DFT results

## ordered Sn0.375Si0.625C (space group P3m1)
rev-vdW-DF2 results
electronic density of states near the Fermi level (within about 0.4 eV): 0.188 states/eV per atom

## potassium metaniobate (space group Pm-3m), 8 GPa
HSE results
calculated band-gap energy: 2.96 eV

## C6N6O3 (space group P21), ε_biax = +2.25% in the (001) plane, all other strains zero
r²SCANh results
calculated band-gap energy: 3.65 eV

## ordered GaAs0.5Sb0.5 (space group R3m), (10-10) biaxial strain, ε = +2%
r²SCAN results
remark: doubtful: the gap is so narrow that the bands may be crossed or inverted
calculated min. direct gap: 0.046 eV
lab value: unstrained GaAs0.5Sb0.5 (alloy, F-43m): band gap 0.81 eV

## Fe3Ni5 (space group P4/mmm), 3 GPa
PBEsol+DMFT results
largest lasting magnetic moment of any d shell in the paramagnetic regime: 2.192 μB
largest instantaneous d-shell moment m_inst: 2.566 μB

## ZnSn3O4 (space group I4mm)
DFT-LDA results
conduction-band effective mass: 0.34 m₀

## Ir4CoAl5 (space group P4/mmm), ε_biax = +2.4% in the (001) plane, all other strains zero
GGA-PBEsol results
net spin moment: 0.04 μ_B/atom

## Sc4TaTiCo6 (space group I4/mmm)
SevenNet-0 (machine-learned potential) results
lowest zone-center optical phonon frequency (negative if imaginary): 50.63 cm-1

## Ba3TiO5 (space group P-43m)
PBEsol+U results
calculated band-gap energy: 2.25 eV

## ordered Ag2Te0.5S2.5 (space group I4/m), 5 GPa
r²SCAN results
electronic density of states near the Fermi level (within about 0.2 eV): 0.441 states/eV per atom

## La6HfSc2 (space group C2/m), ordered C2/m structure with 67% unlike-atom pairs
r²SCAN-L results
electronic density of states near the Fermi level (within about 0.4 eV): 1.470 states/eV per atom

## ordered AgScTe1.5Se0.5 (space group Pc)
GGA-PBEsol results
cell volume per atom: 30.9 Å³ per atom

## BaYCo4P4 (space group P4/mmm), 3 GPa
r²SCAN results
electronic density of states near the Fermi level (within about 0.2 eV): 0.707 states/eV per atom
Hill shear modulus: 79.95 GPa
VRH-averaged elastic modulus E: 199.7 GPa
elastic constant C11: 268.3 GPa
elastic constant C12: 73.85 GPa
elastic constant C13: 88.62 GPa

## Ba2IrCoCd4 (space group Amm2)
r²SCAN results
electronic density of states near the Fermi level (within about 0.2 eV): 0.471 states/eV per atom
spin polarisation of the electronic states near the Fermi level: -1.23 %
maximum atom-resolved spin moment: 1.704 μB

## bismuthinite (bismuth sulphide), 2 GPa
rev-vdW-DF2 results
cell volume per atom: 23.9 Å³ per atom
lab value: Bi2S3 (Pnma) at ambient pressure: volume 25.11 Å³/atom (diffraction)

## Cr2NbWN4 (space group P3m1)
r²SCAN+rVV10 results
calculated band-gap energy: 0.00 eV